Simulation summary

r²SCAN+rVV10 predicts that cubic BaRhAs (space group P213) has a volume per atom of 24.6 A^3/atom.
DFT (r2SCAN) gives hexagonal BaTcO3 a volume per atom of 13.6 A^3/atom.
DFT (r2SCAN) gives orthorhombic CaSc7Hf16N16 (space group Fmmm) a volume per atom of 14.2 A^3/atom.
In experiments on HoNiGa4 (Cmcm), the volume is 16.76 Å³/atom (diffraction). DFT (r2SCAN) gives orthorhombic HoNiGa4 (space group Cmcm) a volume per atom of 16.6 A^3/atom.
DFT (r2SCAN) predicts that cubic Ca6Sn2NF (space group Fm-3m) has a volume per atom of 23.4 A^3/atom.
DFT (PBEsol) predicts that MgAlSi (space group Pnma) has a volume per atom of 17.5 A^3/atom.
DFT (r2SCAN) gives C15 CaPd2 a volume per atom of 18.8 A^3/atom.
DFT (r2SCAN) gives orthorhombic Ba5Zn6 (space group Cmmm) a volume per atom of 33.2 A^3/atom.
Measurements on Ir6Sn5B2 (P-62m) find a volume of 16.18 Å³/atom (diffraction). DFT (r2SCAN) gives Ir6Sn5B2 (space group P-62m) a volume per atom of 16.5 A^3/atom.
DFT (r2SCAN) predicts that orthorhombic rubidium stannate (space group Cmcm) has a volume per atom of 19.1 A^3/atom.
r²SCANh gives rhombohedral Ti15RuS32 (space group R-3m) a volume per atom of 19.4 A^3/atom.
Measurements on ZnGeN2 (Pna21) find a volume of 11.40 Å³/atom (diffraction). r²SCAN+rVV10 gives orthorhombic ZnGeN2 (space group Pna21) a volume per atom of 11.3 A^3/atom.
DFT (r2SCAN) gives NaAg5In7 (space group Imm2) a volume per atom of 22.0 A^3/atom.
DFT (r2SCAN) gives Na3Ga3Te2O12 garnet a volume per atom of 11.8 A^3/atom.
DFT (r2SCAN) gives monoclinic Zn2Sn2AsP3 (space group C2) a volume per atom of 23.2 A^3/atom.
r²SCANh predicts that monoclinic ScGa7Al24N32 (space group Cm) has a volume per atom of 10.7 A^3/atom.